Calculated properties

Bi17Sc6SbO36 (P1) by r²SCANh → bandgap calculated with spin–orbit coupling (SOC) 3.21 eV, density 7.78 g/cm3
Y7NbPd40Sn8 (I4/mmm) by DFT (r2SCAN) → density 9.85 g/cm3, energy relative to the most stable decomposition products 18 meV per atom, cohesive energy 4.71 eV/atom, density of states at the Fermi level 0.20 per eV per atom
PdTi6Zn (Pm-3) by DFT (r2SCAN) → maximum magnetic moment on an individual atom 0.40 Bohr magnetons, spontaneous magnetization 0.00 T, magnitude of the spin polarisation P at the Fermi energy 0.00 %, energetic preference for ferromagnetism over the lowest-lying alternative ordering -6 meV per magnetic atom
beta-O4SiSr2 by DFT (r2SCAN) → formation enthalpy -3.30 eV/atom; vs measured: formation enthalpy = -2329 kJ/mol (monoclinic)
Ba4O6Zr (R-3c) by DFT (r2SCAN) → density 6.05 g/cm3, energy relative to the most stable decomposition products 53 meV per atom, cohesive energy 5.91 eV/atom
Cd3ZnTe4 (I-42m), interstitial Li by a hydrogen-like model (on r²SCAN's band mass) (remark: a hydrogen-like estimate) → donor transition level below the conduction band minimum 0.01 eV, deepest defect energy level (above the VBM or below the CBM, whichever is closer) 0.01 eV
GeHf2Mn3 (P6_3/mmc), (11-22) face by DFT (r2SCAN) → surface energy 1.96 J/m²
MgPt2Ga2 (Pmmn) by DFT (r2SCAN) → mean atomic volume 16.7 Å3/atom
AgZn3GaS5 (C2221) by DFT (r2SCAN) → shear modulus 29 GPa, Young's modulus 77 GPa
Mg15PtHf8O32 (P1) by DFT (r2SCAN) → bulk elastic modulus 139 GPa
B2HfO5 (P2_1/c), neutral Va_{Hf} by DFT (r2SCAN) → change in net magnetic moment per vacancy 0.00 Bohr magnetons
NiPdSi (P-62m) by DFT (r2SCAN) → elongation of the equilibrium morphology 1, flatness of the Wulff construction 1.02, relative area of the most exposed facet family in the Wulff construction 50.5 %, mean surface energy of the equilibrium morphology 1.80 J/m², 5 nm particle formation energy -0.432 eV/atom, Wadell sphericity of the Wulff polyhedron 0.96
CaIrO3 (Pnma), (010) surface by PET-MAD, on structures that it relaxed and DFT didn't (remark: on the O side of (010), with the saddle 1.03 eV below the gas) → H2O dissociation barrier starting from the gas-phase molecule, with energies and relaxed structures from a machine-learned interatomic potential 0.00 eV
IrN2 (P21/c), interstitial Al by a hydrogen-like model (on r²SCAN's band mass) (remark: a hydrogen-like estimate) → donor transition level below the conduction band minimum 0.07 eV
La2PbTe (P4/mmm) by r²SCAN+rVV10 → shear modulus 28 GPa, Young's modulus 71 GPa
Be2GeP4Si (I-4), (121) face by r²SCAN+rVV10 → surface energy 1.39 J/m²
InSSc2 (P6_3/mmc) by DFT (r2SCAN) → surface energy of the most stable facet and termination 0.90 J/m², work function of the most stable termination of the lowest-energy surface 3.38 eV
Pd5ScSn (P4/mmm), (001) face, slab: large by RPBE → RPBE adsorption energy of O 1.28 eV, E_ads of OH (RPBE) 0.20 eV, E_ads(O) − E_ads(OH) (RPBE) 1.07 eV
HfNbTe4 (P-3m1) by r²SCAN+rVV10 → mean atomic volume 28.9 Å3/atom
orthorhombic Sb2Se3 (Pnma) by r²SCAN+rVV10 → mean atomic volume 27.9 Å3/atom; vs measured: volume = 26.92 Å³/atom (diffraction)
Y2AgS (R-3m), (10-11) surface by DFT (r2SCAN) → work function Φ 3.00 eV
Ca3Ga3N5 (P-1) by DFT (LDA) → ionisation energy of a hydrogen-like donor 12.5 meV, hydrogenic donor radius 31.4 Å, static dielectric constant for point-charge screening 18.3
half-Heusler ScNiSb (F-43m), (331) surface, no spin by DFT (r2SCAN) (remark: may be polar) → surface energy 1.69 J/m²
orthorhombic perovskite O3ScY by DFT (r2SCAN) → net magnetic moment μ 0.00 μB/atom
ZrTiO4 (P2/c) by hybrid DFT (HSE06) → theoretical minimum direct band gap 5.15 eV, density 5.35 g/cm3, energy relative to the most stable decomposition products 20 meV per atom; vs measured: ZrTiO4 (alloy, Pbcn): band gap = 3.65 eV (diffuse reflectance at room temperature); ZrTiO4 (orthorhombic, Pbcn): density = 5.15 g/cm³ (theoretical density from unit cell)
I2O6Zn (P2_1) by hybrid DFT (HSE06) → n-type Fermi surface complexity factor Nv*K* from HSE06 2.4, smallest principal electron effective mass (HSE06) 1.53 m_0, maximum eigenvalue of the electron effective mass tensor at the HSE06 level 3.11 m_0, min[E_CB2(k) − E_CB1(k)] for k near the CBM (HSE06) 0.10 eV, assured Fermi surface complexity factor for electrons from HSE06 1.5, assured DOS mass md* for electrons from HSE06 2.69 m_0
Al3B4O12Tm (R32) by r²SCAN+rVV10 → density 4.55 g/cm3, energy relative to the most stable decomposition products -11 meV per atom
Ge2MnNi3 (P2_1/m) by r²SCAN+rVV10 → density 8.40 g/cm3, energy relative to the most stable decomposition products 28 meV per atom, cohesive energy 4.68 eV/atom, density of states at the Fermi level 0.50 per eV per atom
In6Sn7 (R-3m), (11-20) face by RPBE → surface energy 0.21 J/m²
Cd2MgS5Zn2 (I-4m2) by r²SCAN+U, scaled to measurement → photoluminescence (PL) emission energy of divalent manganese from r2SCAN with a Hubbard U correction 2.29 eV
NdMnIrSi2 (P4/nmm) by DFT (r2SCAN) → density 8.28 g/cm3, energy relative to the most stable decomposition products 78 meV per atom, density of states at the Fermi level 0.53 per eV per atom
AsSb3Te6 (Pmc2_1) by r²SCAN+rVV10 → density 6.11 g/cm3, energy relative to the most stable decomposition products 40 meV per atom, cohesive energy 2.70 eV/atom